Simulation summary

## Sn3S2Se4 (P3m1, #156), Se-site Bi (Bi_Se) (site 3 of 4), 25% Bi-doped
PBE+D3 results
calculated energy gap between occupied and unoccupied states: 0.000 eV

## HfO2 (P21212), (010) surface, 5.1 Å film
HSE06@PBE results
CBM depth below vacuum: 1.6 eV
lab value: HfO2 (phase not stated): electron affinity = 2.5 eV

## Ba3HfNb2O9 (P4/mmm, #123), neutral Ba vacancy (V_Ba) (site 2 of 2), 30-atom supercell, referenced to the pure elements
DFT (r2SCAN) results
energy of formation: 3.4 eV

## Ge11Si (P1, #1), Ge-site As (As_Ge) (site 7 of 11), 1-in-22 replacement
GFN1-xTB (tight binding) results
calculated energy gap between occupied and unoccupied states: 0.000 eV

## SiGe3N4O2 (P1, #1)
DFT-LDA results
CBM effective mass: 0.45 m₀

## Zr3TaC4 (Pm-3m, #221)
DFT-LDA results
density of states N(E) averaged over approximately EF ± 0.4 eV: 0.225 states/eV per atom

## tin diselenide (Fdd2, #43)
DFT (PBEsol) results
CBM effective mass: 0.16 m₀
lab value: SnSe2 (trigonal, P-3m1): electron mass = 2.9 m_e (density-of-states)

## Li3PSeS3 (Cm, #8)
DFT-LDA results
remark: doubtful
directionally averaged hole effective mass (harmonic mean): 1.204 m₀

## MnNiTe2 (R-3m), (11-20) surface, 3.8 Å film
AM05 results
remark: doubtful
work function Φ: 4.4 eV

## Hf4C3N (R-3m, #166)
DFT (PBEsol) results
formation energy: -1.3 eV/atom

## Ga3Te2Se (Cm), sheet, 2 layers
PBE+D3(BJ) results
valence band maximum below the vacuum level: 5.0 eV

## NbBiCl (P3m1, #156)
rev-vdW-DF2 results
density of states N(E) averaged over approximately EF ± 0.2 eV: 0.578 states/eV per atom
average Fermi velocity: 4.207 10⁵ m/s

## Si2N2O (Cmc21), (110) surface, 9.4 Å film
DFT (PBEsol) results
CBM depth below vacuum: 3.1 eV

## InAlPAs (P3m1, #156), Al-site Pb (Pb_Al), 1-in-9 replacement
SCAN results
calculated widest DOS gap near the Fermi level EF: 0.607 eV
calculated energy gap between occupied and unoccupied states: 0.000 eV

## cubic SrF2 (Fm-3m), (111) surface, 10.0 Å film
HSEsol results
calculated band-gap energy: 8.3 eV

## ZnWO4 (P2/c), (001) surface, 7.4 Å film
HSE06@PBE results
calculated smallest valence-to-conduction band gap at the same k-point: 3.906 eV

## ZrNi4Zn (F-43m)
DFT (PBEsol) results
cell parameter a: 6.685 Å
lab value: a = 6.792 Å (powder, X-ray diffraction)

## niobium phosphide (I41md, #109), (110) surface plane, d_slab = 10.6 Å
DFT (PBEsol) results
average distance from each atom to its closest neighbor: 2.466 Å
film thickness t from the outermost nuclear positions: 9.469 Å
smallest interatomic separation: 2.373 Å

## PbSb2O6 (P-31m), neutral H interstitial, 27-atom cell
LAK results
calculated widest DOS gap near the Fermi level EF: 2.429 eV
calculated energy gap between occupied and unoccupied states: 0.000 eV
lab value: undoped PbSb2O6 (P-31m): band gap = 3.54 eV (powder, UV-vis diffuse reflectance)

## alpha-cristobalite silica
PET-OMAD-S (machine-learned potential) results
cell volume per atom: 15 Å^3/atom
lab value: volume = 14.40 Å³/atom (338 K, diffraction)

## tungsten disilicide, (110) film, around 11 angstroms thick, outermost tungsten swapped out for tantalum
DFT (PBEsol) results
density of states N(E) averaged over approximately EF ± 0.2 eV: 0.526 states/eV per atom

## WMoS3Te (P3m1, #156), S-site Bi (Bi_S) (site 6 of 6), 16.7% Bi-doped
PBE+D3(BJ) results
calculated energy gap between occupied and unoccupied states: 0.000 eV

## In2SeS, Te substituting for Se in a sheet, 1 in 9
DFT (PBE) results
cell parameter a: 4.005 Å
geometric thickness (center to center of the outermost atoms): 5.558 Å
mean dopant-site bond length (CN = 3): 2.826 Å
change in the in-plane area per atom: 0.781 %

## Sr2HfO4 (Pbam, #55), (010) surface plane, d_slab = 15.5 Å
DFT (PBE) results
CBM depth below vacuum: 1.4 eV

## TiNiSi2 (Pmn21, #31)
DFT (PBE) results
cell parameter a: 3.807 Å
unit-cell edge length b: 5.523 Å
length of lattice vector c: 4.986 Å
density ρ: 5.154 g cm⁻³
average distance from each atom to its closest neighbor: 2.423 Å
smallest interatomic separation: 2.368 Å

## rock-salt TiN (Fm-3m), (110) surface, 6.0 Å film
DFT-LDA results
work function Φ: 3.7 eV
lab value: TiN (Fm-3m): work function = 3.74 eV (approximate value)

## AgScS2 (R3m, #160), neutral Sc vacancy (V_Sc), 28-atom supercell, referenced to the pure elements
MS2 results
remark: doubtful: it includes the strain energy of another functional's geometry
energy of formation: 8.1 eV

## ZrTiSi4 (F222, #22)
DFT (PBE) results
density of states N(E) averaged over approximately EF ± 0.4 eV: 0.361 states/eV per atom

## C54 titanium digermanide (Fddd, #70), (100) surface plane, d_slab = 3.8 Å
DFT (PBE) results
density of states N(E) averaged over approximately EF ± 0.2 eV: 0.669 states/eV per atom

## rock-salt cadmium oxide, (001) surface plane, d_slab = 4.7 Å
r2SCAN+rVV10 results
surface formation energy: 1.0 J/m²
lab value: CdO (Fm-3m): mean surface energy = 0.5 J/m² (rough surface enthalpy from heat of dissolution of powder, heat of solution calorimetry)

## CaSbAsO6 (P312)
DFT (PBEsol) results
cell parameter a: 5.076 Å
length of lattice vector c: 5.050 Å

## Ge5Si (Cm, #8), Ge-site B (B_Ge) (next to 2 Ge and 2 Si), (001)-oriented, in-plane biaxial strain of +1%, 1 of 25 sites doped
DFT (PBEsol) results
remark: doubtful
substitution energy: 0.8 eV